{"formula": "Hf4CN2", "sg": "I-4m2", "xc": "SOGGA", "D(E) averaged from about 0.2 eV below to about 0.2 eV above EF [states/eV per atom]": 0.552}
{"formula": "tetragonal BeGeN2", "sg": "I-42d, No. 122", "xc": "rMS-RPBEl", "volume per atom [Å3/atom]": 9.3}
{"formula": "orthorhombic Cu2GeHgSe2Te2", "sg": "Fmm2, No. 42", "case": "-0.8% equibiaxial strain in (010)", "xc": "HSE", "volume per atom [Å3/atom]": 25.9}
{"formula": "skippenite (Bi2Se2Te)", "sg": "R-3m, No. 166", "case": "(0001) plane strained biaxially by +1.5%, remaining dimensions unchanged", "xc": "SCAN+rVV10", "computed band gap [eV]": 0.69, "observed": "unstrained Bi2Se2Te (alloy, R-3m): band gap 0.25 eV (ARPES at 10-80 K)"}
{"formula": "hexagonal CdO3Zn2", "sg": "P63mc, No. 186", "xc": "PET-MAD-S 1.6 (machine-learned potential)", "volume per atom [Å3/atom]": 13.2}
{"formula": "ScZrPd4Ga2", "sg": "P-6m2", "xc": "r²SCAN", "volume per atom [Å3/atom]": 17.0}
{"formula": "NaCl-type SeSn", "case": "uniaxial strain ∥ [111]: -4.5%", "xc": "HSE", "strain energy [meV per atom]": 8.419, "uniaxial stress (tension positive) [GPa]": -2.137}
{"formula": "cubic BiInMg", "sg": "F-43m, No. 216", "xc": "HSE", "volume per atom [Å3/atom]": 29.3}
{"formula": "tetragonal LiRh2Zr", "sg": "P4/mmm, No. 123", "xc": "rev-vdW-DF2", "volume per atom [Å3/atom]": 15.2}
{"formula": "PbZnS2", "sg": "Pmn21", "xc": "LDA", "remark": "doubtful: it relaxed to a cell whose proportions differ from the given one's by over 8%", "formation energy from the elements [eV/atom]": -0.66}
{"formula": "MoGeO2", "sg": "C2/m", "xc": "HSE", "remark": "doubtful", "D(E) averaged from about 0.4 eV below to about 0.4 eV above EF [states/eV per atom]": 0.292}
{"formula": "Cu3Au-type Pd3Sn", "case": "(111) plane strained biaxially by +1.5%, remaining dimensions unchanged", "xc": "LDA", "remark": "without LO-TO splitting", "highest-frequency Γ mode without LO–TO splitting [cm^-1]": 200}
{"formula": "tetragonal IrNb3Pt2", "sg": "P4/mmm, No. 123", "xc": "r²SCAN", "ρ0λ along c [10⁻¹⁶ Ω m²]": 15.34}
{"formula": "triclinic HfO6Pb2Zr", "sg": "P1, No. 1", "case": "pressurized to 6 GPa", "xc": "PET-OMat-S (machine-learned potential)", "volume per atom [Å3/atom]": 13.9}
{"formula": "orthorhombic Cu2S3Si", "sg": "Cmc21, No. 36", "xc": "GGA-PBEsol", "formation energy from the elements [eV/atom]": -0.50}
{"formula": "orthorhombic Mo2N6W", "sg": "C222, No. 21", "xc": "BEEF-vdW", "remark": "doubtful", "harmonic average of the effective mass of holes over crystal directions [m_e]": 0.767}
{"formula": "orthorhombic Al6CoIr2Ti3", "sg": "Cmmm, No. 65", "case": "pressurized to 10 GPa", "xc": "GGA-PBEsol", "frequency of the lowest Γ-point optical mode (negative values denote imaginary frequencies) [cm^-1]": 113.5}
{"formula": "delta-AuSn", "sg": "P63/mmc", "case": "+3% uniaxial strain along [1-100]", "xc": "SevenNet-l3i5 (machine-learned potential)", "strain energy [meV per atom]": 2.543, "uniaxial stress (tension positive) [GPa]": 1.140}
{"formula": "trigonal Al2LaSi2", "sg": "P-3m1, No. 164", "xc": "HISS", "frequency of the lowest Γ-point optical mode (negative values denote imaginary frequencies) [cm^-1]": 139.7}
{"formula": "orthorhombic Bi2O7Sr2", "sg": "Imma, No. 74", "case": "-1% equibiaxial strain in (010)", "xc": "HSE", "volume per atom [Å3/atom]": 14.8}
{"formula": "YNiGe2", "sg": "Amm2", "xc": "PET-OMat-S (machine-learned potential)", "formation energy from the elements [eV/atom]": -0.37}
{"formula": "cubic BeLi2Si", "sg": "F-43m, No. 216", "xc": "PBEsol on HSE06 bands + spin-orbit coupling", "remark": "doubtful", "isotropically averaged hole mobility (T = 300 K) [cm²/(V s)]": 795.5}
{"formula": "rhombohedral HfMgO6Y2", "sg": "R-3, No. 148", "xc": "GGA-PBEsol", "c13 [GPa]": 37.29, "c33 [GPa]": 122.8, "c44 [GPa]": 47.40, "isotropic Poisson ratio (VRH)": 0.243, "polycrystalline longitudinal elastic wave velocity vl [km/s]": 5.673, "shear sound speed (polycrystalline) [km/s]": 3.307}
{"formula": "trigonal AgAuCl6", "sg": "P312, No. 149", "xc": "r²SCAN", "remark": "without LO-TO splitting", "highest-frequency Γ mode without LO–TO splitting [cm^-1]": 304}
{"formula": "LiNbO3-type ZnSnO3", "sg": "R3c", "xc": "PET-MAD-S 1.6 (machine-learned potential)", "volume per atom [Å3/atom]": 11.3}
{"formula": "tetragonal CuTa2", "sg": "I4/mcm, No. 140", "xc": "PET-OMat-S (machine-learned potential)", "modulus of rigidity (Hill average) [GPa]": 76.26, "VRH Young's modulus [GPa]": 202.6, "c11 [GPa]": 297.1, "c12 [GPa]": 166.0, "c13 [GPa]": 135.2, "c33 [GPa]": 301.1}
{"formula": "tetragonal CaNiPb2Rh", "sg": "I-4m2, No. 119", "xc": "LDA", "D(E) averaged from about 0.2 eV below to about 0.2 eV above EF [states/eV per atom]": 0.535}
{"formula": "Li2AlH5", "sg": "P4/mmm", "xc": "SevenNet-0 (machine-learned potential)", "remark": "doubtful: the cell is unstable against strain in DFT", "c11 [GPa]": 54.15, "c12 [GPa]": -9.46, "c13 [GPa]": 6.02, "c33 [GPa]": 78.20, "c44 [GPa]": -42.97}
{"formula": "orthorhombic Co2LaMn2P4Y", "sg": "C222, No. 21", "xc": "MACE-MPA-0 (machine-learned potential)", "remark": "without LO-TO splitting", "highest-frequency Γ mode without LO–TO splitting [cm^-1]": 335}
{"formula": "orthorhombic Ag2V", "sg": "Cmcm, No. 63", "xc": "r²SCAN", "remark": "not the ground state", "D(E) averaged from about 0.2 eV below to about 0.2 eV above EF [states/eV per atom]": 0.773, "near-EF spin polarization [%]": 28.24, "largest atomic spin magnetic moment [Bohr magnetons]": 2.420}
{"formula": "hexagonal CoNi5", "sg": "P-6m2, No. 187", "xc": "LDA", "volume per atom [Å3/atom]": 10.1}
{"formula": "RbK2Cu3Cl6", "sg": "C2/m", "xc": "r²SCAN", "remark": "doubtful", "harmonic average of the effective mass of holes over crystal directions [m_e]": 4.722}